{"compound": "YAlGeO5", "space_group": "Pbam", "system": "+1.5% biaxial strain in the (010) plane", "method": "r2SCAN", "energy relative to the unstrained cell [meV/atom]": 4.937, "mean in-plane stress, positive in tension [GPa]": 5.145}
{"compound": "Co9InSn2", "space_group": "P4/mmm", "method": "PBEsol", "formation energy [eV/atom]": 0.13}
{"compound": "W2IrRh3Al2", "space_group": "Cmmm", "method": "OFR2", "remark": "doubtful: it includes the strain energy of another functional's geometry", "energy relative to the I4mm order [meV/atom]": 0.047}
{"compound": "Au2CdGeS4", "space_group": "I-42m", "system": "on the lattice of Ag2CdGeS4", "method": "B1WC", "theoretical smallest direct gap [eV]": 0.364}
{"compound": "C4H6AuF6N2P", "space_group": "Pa-3", "system": "+2% uniaxial strain along [110]", "experiment": "unstrained C4H6AuF6N2P (Pa-3): volume = 11.80 Å³/atom (90 K, diffraction)", "method": "rVV10", "volume [Å³/atom]": 11.6}
{"compound": "AgHS", "space_group": "Pmc21", "method": "PBEsol", "remark": "doubtful", "static dielectric constant": 9.9}
{"compound": "Ti2Ni4InGa", "space_group": "P4/mmm", "method": "r2SCAN", "remark": "without LO-TO splitting", "highest zone-center phonon frequency [cm-1]": 274}
{"compound": "C4H10N2O4", "space_group": "Pccn", "system": "-1% biaxial strain in the (010) plane", "method": "r2SCAN+D3(BJ)", "energy relative to the unstrained cell [meV/atom]": 0.165, "mean in-plane stress, positive in tension [GPa]": -0.279}